## tetragonal Al$_{5}$Sb$_{4}$As (space group I$\bar{4}$)
r2SCAN results
heat of formation: -0.3 eV/atom

## rhombohedral CoCu (space group R$\bar{3}$m)
PBEsol results
heat of formation: 0.1 eV/atom

## CuAl2-type NiZr$_{2}$, biaxial ε$_{∥}$ = +0.8%, (001) plane
MACE-MPA-0 (machine-learned potential) results
volume: 19 Å³ per atom
lab value: unstrained NiZr2 (I4/mcm): volume 18.32 Å³/atom (diffraction)

## ScPb2NbO6 (space group Pmm2)
PBE results
remark: doubtful
electron effective mass m*: 0.92 m₀